Simulation summary

Crystal & Space group & System & Functional & Remark & Result & experimental value \\
\hline
bct Sn & I4/mmm & - & LDA & - & volume per atom 25.8 Å3/atom & volume = 29.51 Å³/atom (diffraction) \\
ScLu$_{2}$AlO$_{6}$ & R3 & - & r²SCAN & - & m$_{e}$* 0.83 m0 & - \\
SrCaZrCrO$_{6}$ & Pmmm & - & LDA & - & total magnetic moment per atom 0.20 μB/atom & - \\
WSe3 & P4/nmm & - & AM05 & doubtful: it relaxed to a cell whose proportions differ from the given one's by over 8% & density of states N(E) averaged over approximately E$_{F}$ ± 0.2 eV 0.319 states/eV per atom & - \\
ordered CuIn$_{0.5}$Al$_{0.5}$Se$_{2}$ & P$\bar{3}$m1 & - & SevenNet-l3i5 (machine-learned potential) & - & formation energy per atom -0.35 eV per atom & - \\
VCrBr$_{6}$ & - & two-dimensional (2D) nanosheet, on the lattice of VCrCl6 & HSE & doubtful: the run may have ended in a false, metastable or unconverged electronic or spin state & calculated E$_{gap}$ 0.00 eV & - \\
YLuSi$_{2}$O$_{7}$ & C2 & - & MACE-MPA-0 (machine-learned potential) & - & lowest optical phonon frequency at Γ (imaginary shown as negative) 101.2 cm⁻¹ & - \\
trigonal Ge$_{2}$Sb$_{2}$Te$_{5}$ & - & +0.5% uniaxial strain along [1-100] & rev-vdW-DF2 & - & unit-cell edge length a 4.291 angstrom; lattice constant c 17.11 angstrom; mass density 6.269 g/cc; average nearest-neighbour interatomic distance 3.002 angstrom; shortest Te–neighbor distance in the first coordination shell 2.988 angstrom; maximum first-shell Te–neighbour separation r$_{max}$ 3.195 angstrom & unstrained Ge2Sb2Te5 (stable trigonal, P-3m1): a = 4.2, c = 17.2 Å (electron diffraction); unstrained Ge2Sb2Te5 (trigonal, P-3m1): density = 6.35 g/cm³ (single crystal, X-ray density) \\
K$_{3}$Cl$_{2}$I & P$\bar{6}$m2 & - & HSE06@PBE & - & calculated E$_{gap}$ 4.28 eV & - \\
CaF$_{2}$ & Pmc2$_{1}$ & - & LDA & - & calculated E$_{gap}$ 6.03 eV & CaF2 (fluorite, Fm-3m): band gap = 12.0 eV \\
RuAg & Cmmm & at 9 GPa & r²SCAN & - & total magnetic moment per atom 0.60 μB/atom & - \\
Na$_{6}$CSe & P$\bar{6}$m2 & - & GGA-PBE & doubtful: it includes the strain energy of another functional's geometry & formation energy per atom 0.12 eV per atom & - \\
ordered CsCaCl$_{2.5}$Br$_{0.5}$ & Cmmm & - & GGA-PBEsol & - & formation energy per atom -2.30 eV per atom & - \\
ordered Ge$_{0.5}$Sn$_{0.5}$O$_{2}$ & Cmmm & - & LDA & - & lowest optical phonon frequency at Γ (imaginary shown as negative) 116.2 cm⁻¹ & - \\
ordered Hf$_{0.5}$Ti$_{0.5}$S$_{3}$ & - & two-dimensional (2D) nanosheet, +2% biaxial strain in its plane & LDA & doubtful & E$_{vac}$ − E$_{VBM}$ 5.97 eV & - \\
Cs$_{2}$AgSbI$_{6}$ double perovskite & - & - & GGA-PBEsol & - & volume per atom 41.3 Å3/atom & - \\
ordered BiOBr$_{0.5}$I$_{0.5}$ & P4mm & - & PBE+D3 & - & calculated E$_{gap}$ 1.58 eV & BiOBr0.5I0.5 (alloy, P4/nmm): band gap = 1.86 eV (optical absorption edge) \\
PtCu & P4mm & -4.5% uniaxial strain along [100], other dimensions held & PET-OMAD-S (machine-learned potential) & - & strain-induced change in total energy 33.94 meV per atom; uniaxial stress σ (positive in tension) -20.42 GPa & - \\
GeTiO$_{4}$ & F$\bar{4}$3m & -1.5% biaxial strain in the (001) plane & r²SCAN & - & volume per atom 22.8 Å3/atom & - \\
InAlP2 & P-4m2 & - & PBE+D3 & - & hole effective mass (harmonic mean over directions) 0.242 m0 & - \\
FeNi & Pm$\bar{3}$m & on the lattice of FePd & GGA-PBEsol & - & total magnetic moment per atom 1.86 μB/atom & unstrained FeNi (alloy, Fm-3m): saturation moment per atom = 1.64 μB (magnetic induction) \\
ordered Hg$_{0.25}$Zn$_{0.75}$S & P3m1 & +1.5% biaxial strain in the (0001) plane & GGA-PBE & without LO-TO splitting & highest optical phonon frequency at Γ 316 cm⁻¹ & - \\
KRbAl2Ge2O8 & P3 & - & GGA-PBE & - & volume per atom 16.4 Å3/atom & - \\
Ge2BiSbS5 & R3m & +1.5% uniaxial strain along [1-100] & rev-vdW-DF2 & - & strain-induced change in total energy 0.888 meV per atom; uniaxial stress σ (positive in tension) 0.864 GPa & - \\